r2SCAN+rVV10 predicts that Nb$_{2}$Br$_{7}$F$_{3}$ in #5 has a volume of 28 Å³ per atom.
r2SCAN gives Fe$_{2}$Ge in #63 a volume of 13 Å³ per atom.
r2SCAN predicts that Fe$_{2}$EuSi$_{2}$ in #139 has a volume of 16 Å³ per atom.
HSE06 gives layered MnLi$_{2}$O$_{3}$ a volume of 8 Å³ per atom. Experimentally, MnLi2O3 (C2/m) has a volume of 8.24 Å³/atom (diffraction).
r2SCAN gives PtRb$_{2}$ in #194 a volume of 34 Å³ per atom.
PBE predicts that AlNa$_{5}$O$_{4}$ in #15 has a volume of 14 Å³ per atom. In experiments on AlNa5O4 (Pbca), the volume is 13.29 Å³/atom (diffraction).
r2SCAN+rVV10 predicts that Bi$_{2}$SrO$_{6}$ in #162 has a volume of 16 Å³ per atom. In the lab, it shows a volume of 15.77 Å³/atom (diffraction).
r2SCAN predicts that SrB$_{2}$O$_{4}$ in #14 has a volume of 10 Å³ per atom. Measurements on SrB2O4 (Pbcn) find a volume of 12.26 Å³/atom (293 K, diffraction).